* trigonal Sr$_{3}$Ca$_{3}$Mn$_{5}$TiO$_{18}$ (No. 143): r2SCAN+U site magnetic moment (max.) 2.53 Bohr magnetons, magnetisation μ$_{0M}$ 0.00 T, E(lowest non-FM order) − E(FM) -40 meV per magnetic atom
* orthorhombic TaCoB (No. 62): r²SCAN (remark: the magnetic order is undecided) site magnetic moment (max.) 0.37 Bohr magnetons, magnetisation μ$_{0M}$ 0.15 T, absolute spin polarisation at the Fermi level 5 %, E(lowest non-FM order) − E(FM) 1 meV per magnetic atom
* monoclinic RbNiO$_{2}$ (No. 12): r2SCAN+U (remark: the magnetic order is undecided) site magnetic moment (max.) 0.82 Bohr magnetons, magnetisation μ$_{0M}$ 0.15 T, E(lowest non-FM order) − E(FM) 0.0 meV per magnetic atom
* tetragonal Sc$_{3}$V$_{2}$Mn$_{4}$N$_{3}$ (No. 139): r²SCAN site magnetic moment (max.) 3.72 Bohr magnetons, magnetisation μ$_{0M}$ 0.00 T, absolute spin polarisation at the Fermi level 0.00 %
* hexagonal ScFe$_{6}$In$_{2}$Sn$_{4}$ (No. 191): r²SCAN (remark: the magnetic order is undecided) site magnetic moment (max.) 2.72 Bohr magnetons, magnetisation μ$_{0M}$ 0.00 T, absolute spin polarisation at the Fermi level 0.00 %, E(lowest non-FM order) − E(FM) -2.5 meV per magnetic atom
* monoclinic Cu$_{16}$Ta$_{9}$Nb$_{6}$WO$_{48}$ (No. 5): r²SCAN (remark: the magnetic order is undecided) site magnetic moment (max.) 0.30 Bohr magnetons, magnetisation μ$_{0M}$ 0.01 T, E(lowest non-FM order) − E(FM) 0.0 meV per magnetic atom
* monoclinic Cu$_{5}$GaRuV$_{6}$O$_{23}$ (No. 4): r2SCAN+U+rVV10 site magnetic moment (max.) 0.98 Bohr magnetons, magnetisation μ$_{0M}$ 0.00 T, E(lowest non-FM order) − E(FM) -3 meV per magnetic atom
* Fe12Al4C3 (Im-3m): r²SCAN (remark: the magnetic order is undecided) site magnetic moment (max.) 2.38 Bohr magnetons, magnetisation μ$_{0M}$ 0.07 T, absolute spin polarisation at the Fermi level 15 %, E(lowest non-FM order) − E(FM) -19 meV per magnetic atom
* LiY2Sc3Si2Te (I4/mmm): r²SCAN (remark: the magnetic order is undecided) site magnetic moment (max.) 0.33 Bohr magnetons, magnetisation μ$_{0M}$ 0.13 T, absolute spin polarisation at the Fermi level 41 %, E(lowest non-FM order) − E(FM) 0.3 meV per magnetic atom
* cubic Co$_{6}$Zn$_{2}$N (No. 225): r²SCAN (remark: the magnetic order is undecided) site magnetic moment (max.) 1.51 Bohr magnetons, magnetisation μ$_{0M}$ 0.00 T, absolute spin polarisation at the Fermi level 0.00 %, E(lowest non-FM order) − E(FM) -1 meV per magnetic atom
* tetragonal Ba$_{3}$Cu$_{3}$Sc$_{4}$O$_{12}$ (No. 140): r2SCAN+U (remark: the magnetic order is undecided) site magnetic moment (max.) 0.62 Bohr magnetons, magnetisation μ$_{0M}$ 0.12 T, E(lowest non-FM order) − E(FM) 0.0 meV per magnetic atom; vs lab value: ordered moment = 1 μB (tetragonal perovskite-derived 334 phase, powder, for Cu, 2 K, isothermal magnetization)
* NaGdCd10O8S4 (P1): r²SCAN (remark: the magnetic order is undecided) site magnetic moment (max.) 6.79 Bohr magnetons, magnetisation μ$_{0M}$ 0.18 T, E(lowest non-FM order) − E(FM) 0.0 meV per magnetic atom
* orthorhombic V$_{2}$W$_{7}$N$_{10}$ (No. 25): r²SCAN (remark: the magnetic order is undecided) site magnetic moment (max.) 0.85 Bohr magnetons, magnetisation μ$_{0M}$ 0.08 T, absolute spin polarisation at the Fermi level 18 %
* hexagonal Sc$_{3}$Ti$_{3}$BTe$_{2}$ (No. 189): r²SCAN site magnetic moment (max.) 0.67 Bohr magnetons, magnetisation μ$_{0M}$ 0.00 T, absolute spin polarisation at the Fermi level 0.00 %, E(lowest non-FM order) − E(FM) -18 meV per magnetic atom
* orthorhombic Li$_{3}$Nb$_{2}$V$_{5}$Pd$_{4}$ (No. 51): r²SCAN (remark: the magnetic order is undecided) site magnetic moment (max.) 0.64 Bohr magnetons, magnetisation μ$_{0M}$ 0.00 T, absolute spin polarisation at the Fermi level 0.00 %, E(lowest non-FM order) − E(FM) -3 meV per magnetic atom
* orthorhombic TaCoAs (No. 62): r²SCAN site magnetic moment (max.) 0.80 Bohr magnetons, magnetisation μ$_{0M}$ 0.22 T, absolute spin polarisation at the Fermi level 7 %, E(lowest non-FM order) − E(FM) 15 meV per magnetic atom
* rhombohedral TaNi (No. 166): r²SCAN (remark: the magnetic order is undecided) site magnetic moment (max.) 0.54 Bohr magnetons, magnetisation μ$_{0M}$ 0.11 T, absolute spin polarisation at the Fermi level 3 %, E(lowest non-FM order) − E(FM) 0.0 meV per magnetic atom
* trigonal Mn$_{4}$CoGe$_{3}$ (No. 162): r²SCAN site magnetic moment (max.) 3.47 Bohr magnetons, magnetisation μ$_{0M}$ 1.53 T, absolute spin polarisation at the Fermi level 11 %, E(lowest non-FM order) − E(FM) 67 meV per magnetic atom
* orthorhombic Sc$_{2}$V$_{5}$O$_{8}$ (No. 71): HSE06 site magnetic moment (max.) 2.21 Bohr magnetons, magnetisation μ$_{0M}$ 0.00 T, E(lowest non-FM order) − E(FM) -265 meV per magnetic atom
* tetragonal Mn$_{2}$FeRh$_{4}$Sb (No. 123): r²SCAN site magnetic moment (max.) 4.11 Bohr magnetons, magnetisation μ$_{0M}$ 0.47 T, absolute spin polarisation at the Fermi level 8 %, E(lowest non-FM order) − E(FM) -8 meV per magnetic atom
* tetragonal CoIn$_{2}$Sn (No. 136): r²SCAN site magnetic moment (max.) 1.01 Bohr magnetons, magnetisation μ$_{0M}$ 0.13 T, absolute spin polarisation at the Fermi level 13 %, E(lowest non-FM order) − E(FM) 6 meV per magnetic atom
* monoclinic KSc$_{2}$V$_{4}$Si$_{8}$O$_{24}$ (No. 12): r²SCAN site magnetic moment (max.) 1.88 Bohr magnetons, magnetisation μ$_{0M}$ 0.00 T, absolute spin polarisation at the Fermi level 0.00 %, E(lowest non-FM order) − E(FM) -66.9 meV per magnetic atom
* hexagonal Nb$_{3}$V$_{2}$Ge$_{3}$C (No. 193): r2SCAN+rVV10 site magnetic moment (max.) 1.15 Bohr magnetons, magnetisation μ$_{0M}$ 0.00 T, absolute spin polarisation at the Fermi level 0.00 %, E(lowest non-FM order) − E(FM) -26 meV per magnetic atom
* Ca15Rh(O2)16 (I4/mmm): r²SCAN site magnetic moment (max.) 2.09 Bohr magnetons, magnetisation μ$_{0M}$ 0.00 T, E(lowest non-FM order) − E(FM) -1 meV per magnetic atom
* tetragonal Tb$_{6}$Pt$_{4}$Sn$_{3}$ (No. 140): r²SCAN (remark: 4f moments left out) site magnetic moment (max.) 0.05 Bohr magnetons, magnetisation μ$_{0M}$ 0.04 T, absolute spin polarisation at the Fermi level 5 %
* monoclinic BiCu$_{2}$O$_{3}$ (No. 11): r2SCAN+U+rVV10 site magnetic moment (max.) 0.65 Bohr magnetons, magnetisation μ$_{0M}$ 0.00 T, E(lowest non-FM order) − E(FM) -2 meV per magnetic atom
* triclinic SrZnMn(PO$_{4}$)$_{2}$ (No. 2): r2SCAN+U site magnetic moment (max.) 4.17 Bohr magnetons, magnetisation μ$_{0M}$ 0.00 T, E(lowest non-FM order) − E(FM) -4 meV per magnetic atom
* monoclinic Ba$_{2}$Ti$_{9}$Sb$_{9}$ (No. 8): r2SCAN+rVV10 site magnetic moment (max.) 0.59 Bohr magnetons, magnetisation μ$_{0M}$ 0.00 T, absolute spin polarisation at the Fermi level 0.00 %, E(lowest non-FM order) − E(FM) -13 meV per magnetic atom
* monoclinic Eu$_{4}$MgC$_{3}$P$_{2}$ (No. 5): r²SCAN (remark: the magnetic order is undecided) site magnetic moment (max.) 6.72 Bohr magnetons, magnetisation μ$_{0M}$ 1.60 T, absolute spin polarisation at the Fermi level 100 %, E(lowest non-FM order) − E(FM) 2 meV per magnetic atom
* monoclinic Ba$_{2}$SrLa$_{2}$Cu$_{2}$Ti$_{3}$O$_{15}$ (No. 7): r2SCAN+U site magnetic moment (max.) 0.62 Bohr magnetons, magnetisation μ$_{0M}$ 0.00 T, absolute spin polarisation at the Fermi level 0.00 %, E(lowest non-FM order) − E(FM) -31 meV per magnetic atom
* hexagonal La$_{3}$MnSi$_{5}$ (No. 190): r²SCAN site magnetic moment (max.) 3.26 Bohr magnetons, magnetisation μ$_{0M}$ 0.00 T, absolute spin polarisation at the Fermi level 0.00 %, E(lowest non-FM order) − E(FM) -18 meV per magnetic atom
* TlFe(CO3)(TeO3) (P1): r2SCAN+U+rVV10 site magnetic moment (max.) 3.86 Bohr magnetons, magnetisation μ$_{0M}$ 0.00 T, E(lowest non-FM order) − E(FM) -19 meV per magnetic atom